Simulation summary

Calculations on indium incorporated on the iridium sublattice in TaIrCo<sub>6</sub> [P4/mmm] (sublattice concentration 1/4) with PBEsol+DMFT yield a largest local d moment surviving at long times in the paramagnet of 0.523 μB and a highest instantaneous on-site magnetic moment of the d electrons of 1.554 μB. Calculations on the (110) surface of Ba2GeO2Te2 [P21/m] (9.3 Å film) with DFT-PBEsol yield a surface energy σ of 0.46 J m⁻². With DFT-r2SCAN, we obtain for Si<sub>2</sub>C (100) [I-4m2] (slab thickness = 8.1 Å) a mean nearest-neighbour distance of 1.940 angstrom, a film thickness t from the outermost nuclear positions of 7.845 angstrom and a smallest interatomic separation of 1.808 angstrom. With DFT-PBEsol, we obtain for Ba<sub>5</sub>Sr<sub>2</sub>Au<sub>2</sub> (11-20) [P-3m1] (slab thickness = 4.5 Å) an E<sub>vac</sub> − E<sub>F</sub> of 2.32 eV. Calculations on WPtNi (100) [I4mm] (slab thickness = 4.1 Å) with DFT-r2SCAN yield a N(E) within ~0.2 eV of E<sub>F</sub> of 1.178 states/eV per atom. With PET-OMAD-S (machine-learned potential), we obtain for Hg<sub>2</sub>MgZn<sub>3</sub>SSe<sub>5</sub> [Cm] a Voigt–Reuss–Hill shear modulus of 19.67 GPa, a Young's modulus E in the Hill approximation of 52.85 GPa, a max. Γ phonon freq. (computed cell) of 342.0 cm-1, a mixing enthalpy with respect to Cm Hg<sub>2</sub>Zn<sub>4</sub>SSe<sub>5</sub> and Cm Hg<sub>2</sub>Mg<sub>4</sub>SSe<sub>5</sub> of 1.092 meV atom⁻¹, a ν<sub>VRH</sub> of 0.344 and a polycrystalline longitudinal sound velocity of 3.725 km s⁻¹. With r2SCAN+rVV10, we obtain for a neutral Na vacancy (site 2 of 2) in RbNa2AcI6 [R3] (30-atom cell) a net μ<sub>spin</sub> per cell of 0.999 μB and a largest atomic spin magnetic moment of 0.133 μB. Calculations on cadmium incorporated on the indium sublattice (site 2 of 3) in In<sub>3</sub>Al<sub>3</sub>P<sub>5</sub>As [P1] (sublattice concentration 1/6) with DFT-r2SCAN yield an a of 4.019 angstrom, a unit-cell parameter b of 7.001 angstrom, a cell length c of 10.72 angstrom, a mean dopant–neighbour distance over the 4 closest atoms of 2.556 angstrom and a relative variation of the volume per atom of -0.180 %. With r2SCAN+SOC, we obtain for a neutral copper-on-platinum antisite defect in PtCu<sub>5</sub> [Cm] (Cu-rich limit, 36-atom supercell) (remark: doubtful: it includes the strain energy of another functional's geometry) an E<sub>form</sub> of 0.02 eV. With LDA (VWN), we obtain for Cu<sub>4</sub>Ge [P4/nbm] a N(E) within ~0.4 eV of E<sub>F</sub> of 0.273 states/eV per atom. With optPBE-vdW, we obtain for U<sub>2</sub>Co<sub>2</sub>Sn (100) [P4/mbm] (slab thickness = 7.2 Å) a total magnetic moment per atom of 0.64 μ_B/atom. Calculations on Mg<sub>3</sub>BN<sub>3</sub> [P6<sub>3</sub>/m] with DFT-PBEsol yield an atomic volume of 10.1 A^3/atom. In experiments on Mg3BN3 (P63/mmc), the volume is 12.46 Å³/atom (diffraction).